{"formula": "alpha-CdSO4", "case": "+3% (100) biaxial strain, out-of-plane dimension fixed", "xc": "PBE", "E(ε) − E(0) [meV atom⁻¹]": 4.969, "average of the two in-plane principal stresses (tension taken as positive) [GPa]": 2.405}
{"formula": "tetragonal Si5C4Ge", "sg": "I-4", "xc": "rev-vdW-DF2", "lowest zone-center optical phonon frequency (negative if imaginary) [cm^-1]": 222.6}
{"formula": "monoclinic InGaSc2N4", "sg": "Pm", "xc": "r2SCAN", "⟨dNN⟩ (Sc site, 4-fold coordination) [angstrom]": 2.094}
{"formula": "trigonal Ga2SbAs", "sg": "P3m1", "case": "(0001)-plane biaxial strain: +3%", "xc": "PBEsol+D3(BJ)", "theoretical band-gap energy [eV]": 0.0, "experimental value": "unstrained GaAs0.5Sb0.5 (alloy, F-43m): band gap = 0.81 eV"}
{"formula": "RbBi", "sg": "P4/mmm", "xc": "PBEsol", "near-Fermi-level density of states (DOS, window half-width ≈ 0.2 eV) [states/eV per atom]": 0.398, "average vF [10⁵ m/s]": 9.556, "polarization-averaged intraband plasma energy [eV]": 5.858, "in-plane Drude plasma frequency [eV]": 7.059, "Drude ħω_p (c-axis component) [eV]": 1.807, "mean ρ0 × λ over crystal directions [10⁻¹⁶ Ω m²]": 17.16}
{"formula": "ε-Cu3Sn", "sg": "Pmmn", "xc": "PBEsol", "atomic volume [Å^3/atom]": 14, "experimental value": "volume = 14.05 Å³/atom (diffraction)"}
{"formula": "monoclinic RuCo3Ge2Si2", "sg": "Cm", "case": "(001)-plane biaxial strain: -2%", "xc": "PBEsol", "atomic volume [Å^3/atom]": 12}
{"formula": "hexagonal YH3O3", "sg": "P63", "xc": "PBE", "remark": "doubtful", "atomic volume [Å^3/atom]": 9, "experimental value": "YH3O3 (P63/m): volume = 8.59 Å³/atom (diffraction)"}
{"formula": "rhombohedral RbBe2BO3F2", "sg": "R32", "xc": "PBE", "atomic volume [Å^3/atom]": 13, "experimental value": "volume = 12.53 Å³/atom (293 K, diffraction)"}
{"formula": "monoclinic Ta2Mo2S5Se3", "sg": "Pm", "xc": "PBE+D3(BJ)", "enthalpy of formation [eV/atom]": -0.9}
{"formula": "hexagonal AcN", "sg": "P63mc", "case": "(0001)-plane biaxial strain: +1.5%", "xc": "r2SCAN", "atomic volume [Å^3/atom]": 25}
{"formula": "rhombohedral Zr2Ti3N5", "sg": "R-3m", "case": "(0001)-plane biaxial strain: +3%", "xc": "MACE-MPA-0 (machine-learned potential)", "E(ε) − E(0) [meV atom⁻¹]": 23.86, "average of the two in-plane principal stresses (tension taken as positive) [GPa]": 11.82}
{"formula": "tetragonal Ti5Te4", "sg": "I4/m", "xc": "LAK", "near-Fermi-level density of states (DOS, window half-width ≈ 0.2 eV) [states/eV per atom]": 0.700}
{"formula": "trigonal InGa3Te4", "sg": "P3m1", "case": "(0001)-plane biaxial strain: -1%", "xc": "PBE+D3(BJ)", "E(ε) − E(0) [meV atom⁻¹]": 1.663, "average of the two in-plane principal stresses (tension taken as positive) [GPa]": -0.825}
{"formula": "rhombohedral GeHfCSn", "sg": "R3m", "case": "under 1 GPa", "xc": "PBEsol", "atomic volume [Å^3/atom]": 20}
{"formula": "ReSTe", "case": "two-dimensional structure", "xc": "r2SCAN", "remark": "doubtful", "work function φ [eV]": 3.9}